Compound  Symmetry  System  Theory  Remark  Result  observed
TiVSi2  No. 47  -  GGA-PBEsol  doubtful: it includes the strain energy of another functional's geometry  formation energy -0.49 eV/atom  -
TaSe2  No. 166  -  r2SCAN+rVV10  doubtful: it includes the strain energy of another functional's geometry  energy relative to the 2H phase 26.61 meV/atom  -
KAgI2  P-3m1  -  LDA  -  calculated smallest valence-to-conduction band gap at the same k-point 2.468 eV  -
Cd2ZrSnO6  No. 123  -  GGA-PBEsol  -  theoretical density 6.616 g/cm^3; mean NN distance 2.176 Å; a 4.068 Å; unit cell dimension c 8.051 Å; ⟨dNN⟩ (Sn site, 6-fold coordination) 2.017 Å  -
Zr3Si3N8  No. 146  -  PET-OMAD-S (machine-learned potential)  -  elastic modulus C44 67.02 GPa; Poisson's ratio νH in the Hill approximation 0.259; polycrystalline longitudinal elastic wave velocity vl 6.321 km/s; isotropic aggregate VS 3.607 km/s; θD from the mean sound velocity 526.1 K  -
W3SnS6Se2  No. 6  -  rev-vdW-DF2  doubtful: it includes the strain energy of another functional's geometry  formation energy -0.56 eV/atom  -
Ge8SSe4Te3  No. 6  -  rev-vdW-DF2  -  minimum distance from Ge to its nearest neighbors 2.425 Å; maximum first-shell Ge–neighbour separation r_max 3.131 Å  -
cubic Laves phase CaNi2  -  pressure: 1.5 GPa  GGA-PBE  -  volume per atom 15.3 Å³/atom  -
GaTa  No. 65  uniaxial [010] strain of +1.5%  GGA-PBE  -  a 3.545 Å; unit-cell parameter b 4.487 Å; unit cell dimension c 4.237 Å; theoretical density 12.35 g/cm^3; mean NN distance 2.762 Å; minimum distance from Ga to its nearest neighbors 2.762 Å  -
Fe3GaP  No. 221  -  PET-OMat-S (machine-learned potential)  -  elastic modulus C11 243.4 GPa; elastic modulus C12 -1.47 GPa; elastic modulus C44 -10.27 GPa  -
FeGaO3  No. 155  -  r²SCAN  not the ground state  net spin moment 1.00 Bohr magnetons per atom  FeGaO3 (orthorhombic Pc2_1n, Pna21): saturation moment per atom = 0.09 μB (ceramic, 5 K, vibrating sample magnetometry)
Hf3ZrN4  No. 12  uniaxial [001] strain of -1%  rev-vdW-DF2  -  electronic density of states near the Fermi level (within about 0.2 eV) 0.294 states/eV per atom  -
ZrTaW2N4  No. 10  pressure: 2.5 GPa  GGA-PBE  -  volume per atom 10.7 Å³/atom  -
In5GaAl2P6Sb2  Pm  -  LDA  doubtful: it includes the strain energy of another functional's geometry  formation energy -0.21 eV/atom  -
TmNiAs  No. 216  constrained to the TmNiSb lattice  r²SCAN  -  electronic density of states near the Fermi level (within about 0.2 eV) 2.924 states/eV per atom; average vF 0.462 10⁵ m/s; spin polarization ratio near the Fermi energy -93.55 %; maximum site-projected spin moment 1.626 μB  -
AlCu  No. 123  -  PBE+rVV10L  -  volume per atom 13.5 Å³/atom  AlCu (C2/m): volume = 14.03 Å³/atom (diffraction)
chalcopyrite MgSiN2  I-42d  -3.6% biaxial strain in the (001) plane, other dimensions held  CHGNet 0.3.0 (machine-learned potential)  -  energy relative to the unstrained structure 30.47 meV/atom; average of the two in-plane principal stresses (tension taken as positive) -14.02 GPa  -
TaNbRu6  P4/mmm  +1.6% biaxial strain in the (001) plane  GGA-PBE  -  electronic density of states near the Fermi level (within about 0.2 eV) 1.138 states/eV per atom  -
beta-Y2Si2O7  C2/m  +1.5% uniaxial strain along [010]  r2SCAN+D3(BJ)  -  volume per atom 13.0 Å³/atom  unstrained Y2Si2O7 (C2/m): volume = 12.91 Å³/atom (100 K, diffraction)
TiV  No. 59  -  GGA-PBEsol  doubtful  average vF 2.534 10⁵ m/s  -
4H-Ag  No. 194  -  EAM (force field)  without LO-TO splitting  highest Γ-point phonon frequency 170 1/cm  -
wurtzite GaN  P63mc  +3% biaxial strain in the (11-20) plane  LDA  -  minimum optical phonon frequency ω_min at the Γ point (imaginary modes negative) 137.5 1/cm  -
Pb2ZrTiO6  No. 99  biaxial ε∥ = -1.2%, (001) plane  r²SCAN  doubtful  conduction-band effective mass 0.91 m_0  -
HfSiC2  No. 160  -  mBJ  -  conduction-band effective mass 0.75 m_0  -